Simulation summary

formula, space group, case, expt., theory, remark, result
Ge1 Li2 Na4 S2 Sb1, I4/mmm, element: Sb, -, "r²SCAN, calibrated", -, isomer shift δ(¹²¹Sb) -0.68 mm/s
chalcopyrite CuGaS₂, -, -, bulk modulus 94 GPa (chalcopyrite), r2SCAN, -, incompressibility 86 GPa
Ga9 V4 Zn1, Cmmm, -, -, r2SCAN, -, crystallographic density Dx 6.91 g/cm^3; decomposition energy ΔEd (compound minus competing phases) 3 meV per atom; cohesive energy (E_coh) 3.55 eV per atom; D(EF) 0.49 per eV per atom
B2 Co1 Sc1, Cmcm, -, -, PBEsol, -, V/N 9.8 Å^3/atom
Al3 N16 Zr10, R3̄m, -, -, r2SCAN, -, crystallographic density Dx 5.62 g/cm^3; decomposition energy ΔEd (compound minus competing phases) 147 meV per atom; cohesive energy (E_coh) 6.61 eV per atom; D(EF) 0.12 per eV per atom
PbSnGeTe3, Cm, "temperature: 600, bands: hse06, carriers: holes, doping: 19", -, "strained cells' levels (r²SCAN, without spin-orbit coupling)", -, deformation potential constant for holes 3.2 eV
Ba2SrNi3O9, R-3c, "(10-11) surface, no spin", -, r²SCAN+U+rVV10, may be polar, surface formation energy 1.50 J/m^2
Al2 Cd1 N4 Si1, Pnma, -, -, r²SCAN+rVV10, -, "BTE-calculated LTC along the a axis at 300 K using r2SCAN 29.68 W/(m·K); phonon thermal conductivity along b at 300 K from r²SCAN Boltzmann transport calculations 41.68 W/(m·K); c-axis lattice thermal conductivity at 300 K from the Boltzmann transport equation with r2SCAN 37.38 W/(m·K); r2SCAN BTE mean free path Λ50 at 50% thermal conductivity accumulation at 300 K 732.1 nm; Tr(κL)/3 of the isotopically pure material at 300 K (BTE, r2SCAN functional) 37.26 W/(m·K); 4-phonon to total scattering rate ratio for heat-carrying modes (phonon BTE, r2SCAN, 300 K) 2.8 %"
AgNbS2, P63/mmc, -, -, r²SCAN+rVV10, -, formation energy -0.96 eV per atom
Ca1 Hf2 O5, P2₁/c, -, -, r2SCAN, -, theoretical minimum direct energy gap 4.29 eV; theoretical band gap with SOC 4.27 eV
Dy1 Ga2 Lu1 Zn2, P3m1, -, -, r2SCAN, -, V/N 19.2 Å^3/atom
O6 Te1 Ti2, C2, -, -, "Meep, on r²SCAN+rVV10 with the gap of HSE06", -, flat-lens zone efficiency at λ = 532 nm 62 %
α-BiB3O6, C2, -, "electronic permittivity 2.9 (monoclinic, single crystal, along b, 300 K, polarized IR reflectivity)", r²SCANh, -, optical permittivity ε_opt 3.21; frequency of the lowest Γ-point optical mode 136 cm-1; maximum zone-center phonon frequency with LO-TO splitting 1546 cm-1
SrWON2, Pc, -, -, r²SCANh, -, theoretical minimum direct energy gap 2.22 eV; crystallographic density Dx 8.08 g/cm^3
hexagonal Fe₃Sn, -, -, volume 13.98 Å³/atom (diffraction), r2SCAN, -, V/N 14.2 Å^3/atom
Lu2 Ni2 O7, Fd3̄m, "(331) facet, spin polarization neglected", -, r²SCAN+U, may be polar, surface formation energy 1.69 J/m^2